Calculated properties

orthorhombic ordered Mg0.5Zn0.5O [Pmc21], uniaxially strained by -1.6% along [100] by LDA -> volume 11.6 Å³/atom
HfMoPt8 [P-1] by PBEsol -> volume 15.3 Å³/atom
trigonal ZnCdMg2Te4 [P3m1] by BLYP+D3(BJ) -> bulk modulus 43 GPa
hexagonal Co6HfGe6 [P6/mmm], -1.2% biaxial strain parallel to (0001) by PET-OMat-S (machine-learned potential) -> volume 12.9 Å³/atom
orthorhombic HfLaNO2 [Imma] by r2SCAN (remark: doubtful) -> mean electron effective mass 0.70 m_e
δ-WN [P-6m2], under biaxial strain of +3% in the (0001) plane, other dimensions fixed by r2SCAN -> mean Fermi velocity 6.771 10⁵ m/s
3C-SiC by WC -> energy relative to the P63mc structure 0.46 meV/atom
trigonal Al2InScO6 [P-3m1] by LAK (remark: doubtful: it includes the strain energy of another functional's geometry) -> formation energy -3.13 eV/atom
NaLiSiH6 [F-43m], +0.5% uniaxial strain along [111] by PBEsol+D3(BJ) -> energy relative to the unstrained cell -0.075 meV/atom, uniaxial stress, positive in tension 0.289 GPa
C14 Laves phase Fe2Nb, +2% biaxial strain parallel to (0001) by MEAM (force field) -> energy relative to the unstrained cell 8.326 meV/atom, mean in-plane stress, positive in tension 4.776 GPa
tetragonal GaLaSrO4 [I4mm], uniaxially strained by +1% along [110] by PET-OMAD-S+D3(BJ) (machine-learned potential) -> volume 13.1 Å³/atom
MgZn5O6 [R3], +2% biaxial strain in the (0001) plane, other dimensions held by PBE -> mean distance to the nearest neighbour 2.025 Å, shortest distance from O to its first shell of neighbours 2.015 Å, longest distance from O to its first shell of neighbours 2.046 Å
ZnWO4 [P2/c] by PBEsol -> computed band gap 2.79 eV
tetragonal NbTiCN [P4/mmm] by PBE -> lattice constant a 3.102 Å, lattice constant c 4.368 Å, density 6.588 g/cm³, mean distance to the nearest neighbour 2.184 Å
1T-TiSe2 [P-3m1], at 4 GPa by GFN1-xTB (tight binding) (remark: doubtful: it relaxed to a cell whose proportions differ from the given one's by over 8%) -> density of states within about 0.2 eV of the Fermi level 0.725 states/eV per atom, mean Fermi velocity 1.052 10⁵ m/s
Fe2CoNi [P-6m2], +2% biaxial strain in the (11-20) plane, other dimensions held by MEAM (force field) -> energy relative to the unstrained cell 11.86 meV/atom, mean in-plane stress, positive in tension 7.896 GPa
monoclinic Ge4SSeTe2 [Pm], [100], [010] shear strain component = +1.12% by GLLB-SC -> hole mass (harmonic mean over directions) 0.207 m_e
orthorhombic ZnCdSeTe [Pmm2], -1% biaxial strain parallel to (001) by LDA -> volume 26.6 Å³/atom
4H-Ge [P63/mmc] by LDA -> volume 22.2 Å³/atom; vs expt.: Ge (Fd-3m): volume = 22.64 Å³/atom (298 K, diffraction)
monoclinic NiSrPO5 [C2] by r2SCAN -> net magnetic moment 0.12 μB/atom
TaSi2 [P6/mmm] by PW91 (remark: doubtful: it includes the strain energy of another functional's geometry) -> formation energy 0.08 eV/atom; vs expt.: TaSi2 (P6222): formation enthalpy = -27.9 kcal/mol (298 K)
rhombohedral NiCo3GeSi3 [R3] by MACE-MPA-0 (machine-learned potential) -> shear modulus (Hill average) 97.85 GPa, Young's modulus (Hill average) 255.3 GPa, elastic constant C11 355.2 GPa, elastic constant C12 152.4 GPa, elastic constant C13 146.3 GPa, elastic constant C33 361.0 GPa
hexagonal Al2ScAs3 [P-6m2] by MACE-MPA-0 (machine-learned potential) -> formation energy -0.55 eV/atom
tetragonal TiBaO3, +1.6% biaxial strain parallel to (110) by PBE -> computed smallest direct gap 2.312 eV; vs expt.: unstrained TiBaO3 (P4mm): smallest direct gap = 3.05 eV (298 K, optical absorption)